Q: What does WC give for ordered Sc0.5Ga0.5N [R-3m] (-0.5% biaxial strain in the (0001) plane)?
A: The calculated energy gap is 1.39 eV.

Q: What does PBEsol give for chalcopyrite Ga0.5Al0.5As?
A: The calculated direct band gap is 1.164 eV.

Q: What does PBEsol give for rhombohedral LaOF [R-3m]?
A: The mass density is 6.183 g/cm^3, the avg. NN distance r_NN is 2.442 angstrom, the a-axis length is 4.016 angstrom, the lattice constant c is 20.07 angstrom and the La-site bond length averaged over the 8 nearest neighbours is 2.482 angstrom.
In the lab, it shows a = 4.06, c = 20.21 Å. In the lab, LaOF (CaF2 type, Fm-3m) shows a density of 6 g/cm³ (X-ray density from lattice constants, X-ray diffraction).

Task: estimate the PBEsol result for ordered Mg0.25Zn0.75O [Cm].
Answer: G_H 41.43 GPa, E_VRH 113.1 GPa, highest phonon frequency at q = 0 for the cell used in the calculation 548.4 cm^-1, energy of mixing ΔE_mix (reference states: ZnO and MgO, both in space group P63mc) -4.983 meV/atom, Poisson's ratio (Voigt–Reuss–Hill average) 0.364 and longitudinal sound velocity v_l (polycrystalline) 6.244 km s⁻¹

Task: estimate the PBEsol result for In2GaAs3 [P-3m1].
Answer: compression modulus 75 GPa

Task: estimate the revPBE result for MgCl2 [P42/mnm].
Answer: calculated energy gap 4.92 eV
Experimentally, MgCl2 (R-3m) has a band gap of 9.2 eV.

Task: estimate the PBEsol on HSE06 bands + spin-orbit coupling result for zinc germanium nitride (ZnGeN2) [R-3m] (+1% biaxial strain in the (0001) plane) (remark: doubtful).
Answer: orientation-averaged electron mobility at 300 K 193.3 cm²/Vs, average electron mobility μ_e parallel to the strain plane at 300 K 209.5 cm²/Vs, cross-plane electron mobility (normal to the strained plane, 300 K) 161.0 cm²/Vs, isotropically averaged hole mobility (T = 300 K) 61.89 cm²/Vs, hole mobility at 300 K averaged over directions in the strained plane 50.30 cm²/Vs and component of the hole mobility tensor normal to the strained plane at 300 K 85.08 cm²/Vs
Experimentally, ZnGeN2 (phase not stated) has an electron mobility of 17 cm²/(V s) (298 K, Hall mobility, highest among MOCVD films on sapphire, unintentional n-type 2e18-2e19 cm-3).

Q: What does GFN1-xTB (tight binding) give for diamond (carbon) (-0.8% uniaxial strain along [001])?
A: The total energy per atom referenced to zero strain is 1.080 meV/atom and the uniaxial stress σ (positive in tension) is -7.760 GPa.

Q: What does PBEsol give for bcc barium metal (-1.2% uniaxial strain along [111])?
A: The resistivity ρ at 300 K is 30.3 uOhm cm.
Experiment gives unstrained Ba (Im-3m) a resistivity of 36 μΩ cm (293 K, electrical conductivity).

Task: estimate the PBEsol result for ordered AlP0.5As0.5 [P-4m2].
Answer: polycrystalline transverse sound velocity 3.731 km s⁻¹ and Θ_D (elastic) 443.9 K

Q: What does PET-MAD-S 1.6 (machine-learned potential) give for HfSnC2 [P-4m2]?
A: The formation enthalpy is 0.19 eV/atom.

Task: estimate the MACE-MPA-0 (machine-learned potential) result for AgAuSn2 [P-3m1].
Answer: elastic tensor component C44 16.62 GPa, Poisson's ratio (Voigt–Reuss–Hill average) 0.393, longitudinal sound velocity v_l (polycrystalline) 2.813 km s⁻¹, polycrystalline transverse sound velocity 1.183 km s⁻¹ and Θ_D (elastic) 137.9 K

Q: What does PBEsol give for B2 YMg?
A: The resistivity ρ at 300 K is 46.8 uOhm cm.

Task: estimate the Stillinger-Weber (force field) result for CdHg3Te4 [P-43m].
Answer: cell volume per atom 33.8 Å³ per atom

Q: What does PET-OMAD-S (machine-learned potential) give for gallium(III) arsenide (GaAs)?
A: The lattice thermal conductivity (κ_xx + κ_yy + κ_zz)/3 at 300 K is 31.78 W/(m·K) and the average lattice thermal conductivity of the isotopically pure crystal at 300 K is 32.33 W/(m·K).
Experiment gives it a thermal conductivity of 0.46 W/(cm K) (300 K).

Task: estimate the PET-MAD-S 1.6 (machine-learned potential) result for rock-salt scandium monosulfide [Fm-3m] (+1.5% uniaxial strain along [110]).
Answer: cell volume per atom 17.8 Å³ per atom
When unstrained ScS (Fm-3m) is measured, the volume is 17.23 Å³/atom (diffraction).